As measured, Cu2GeS3 (Cc) has a band gap of 1.65 eV (powder, 295 K, quantum-efficiency edge) and a density of 4.36 g/cm³.
Task: estimate the r2SCANh result for monoclinic copper germanium sulfide (space group Cc).
Answer: computed minimum direct band gap 1.16 eV, mass per unit volume 4.48 g/cm³ and energy relative to the most stable decomposition products -8 meV atom⁻¹

Q: What does DFT-HSE06 give for orthorhombic AlYS3 (space group Ama2)?
A: The computed minimum direct band gap is 3.28 eV.

Q: What does r2SCAN+U give for monoclinic V3GaO8 (space group Cm)?
A: The computed minimum direct band gap is 0.76 eV.

Q: What does DFT-HSE06 give for orthorhombic silicon diselenide (space group Ibam)?
A: The computed minimum direct band gap is 2.86 eV.

Task: estimate the DFT-HSE06 result for cubic CeSrKSbO6 (space group F-43m).
Answer: computed minimum direct band gap 3.99 eV

Task: estimate the DFT-HSE06 result for CuBeGaSe3 (space group Cc).
Answer: computed minimum direct band gap 1.85 eV and computed band gap in the presence of spin-orbit coupling 1.83 eV

Q: What does DFT-HSE06 give for orthorhombic Au4Bi2O5 (space group Pnna)?
A: The computed minimum direct band gap is 2.00 eV.

Q: What does DFT-HSE06 give for FeB2 (space group Pnma)?
A: The computed minimum direct band gap is 1.41 eV.

Task: estimate the DFT-HSE06 result for GeSbSe (space group C2/m).
Answer: computed minimum direct band gap 1.14 eV and computed band gap in the presence of spin-orbit coupling 0.53 eV

Experimentally, ZnGeP2 (I-42d) has a smallest direct gap of 2.39 eV (300 K, reflectance spectra) and a band gap of 2.2 eV.
Task: estimate the DFT-HSE06 result for chalcopyrite ZnGeP2 (space group I-42d).
Answer: computed minimum direct band gap 2.04 eV and computed band gap in the presence of spin-orbit coupling 1.87 eV

Task: estimate the DFT-HSE06 result for triclinic NaC2H3N4·2H2O (space group P-1).
Answer: computed minimum direct band gap 5.63 eV

Q: What does DFT-HSE06 give for tetragonal AgK5I4 (space group I4/m)?
A: The computed minimum direct band gap is 3.24 eV.

Task: estimate the r2SCAN+U result for tetragonal CrGeSbO6 (space group P-42_1m).
Answer: computed minimum direct band gap 1.02 eV and computed band gap in the presence of spin-orbit coupling 0.78 eV

As measured, AgBiP2S6 (P-1) has a band gap of 1.7 eV (powder, 295 K, diffuse reflectance).
Task: estimate the DFT-HSE06 result for AgBiP2S6 (space group P-1).
Answer: computed minimum direct band gap 2.14 eV and computed band gap in the presence of spin-orbit coupling 1.56 eV

Task: estimate the DFT-HSE06 result for trigonal ZnSr3As2O9 (space group P-3m1).
Answer: computed minimum direct band gap 1.27 eV

Task: estimate the DFT-HSE06 result for monoclinic Cd2HgTe3 (space group Cc).
Answer: computed minimum direct band gap 1.01 eV

Q: What does DFT-HSE06 give for tetragonal In2BeTe4 (space group I-4)?
A: The computed minimum direct band gap is 1.76 eV and the computed band gap in the presence of spin-orbit coupling is 1.43 eV.

Q: What does DFT-HSE06 give for monoclinic Al2Ca4Si2O11 (space group C2)?
A: The computed minimum direct band gap is 6.57 eV.

Task: estimate the DFT-HSE06 result for orthorhombic ordered Mg0.5Zn0.5Te (space group Pmn2_1).
Answer: computed minimum direct band gap 2.70 eV

Q: What does DFT-HSE06 give for tetragonal Ga2CuAsSe2 (space group I-4m2)?
A: The computed minimum direct band gap is 0.94 eV.

When CaS (Fm-3m) is measured, the smallest direct gap is 5.34 eV.
Task: estimate the DFT-r2SCAN result for rock salt calcium sulfide.
Answer: computed minimum direct band gap 3.64 eV

Task: estimate the r2SCAN+U result for monoclinic Ni3K2F8 (space group P2_1/c).
Answer: computed minimum direct band gap 4.81 eV

When CuGa0.5Al0.5Te2 (alloy, I-42d) is measured, the band gap is 1.42 eV (nanostructure).
Q: What does DFT-HSE06 give for tetragonal ordered CuGa0.5Al0.5Te2 (space group I-4)?
A: The computed minimum direct band gap is 1.66 eV.

Q: What does DFT-HSE06 give for monoclinic Na4B2O5 (space group C2/c)?
A: The computed minimum direct band gap is 5.70 eV.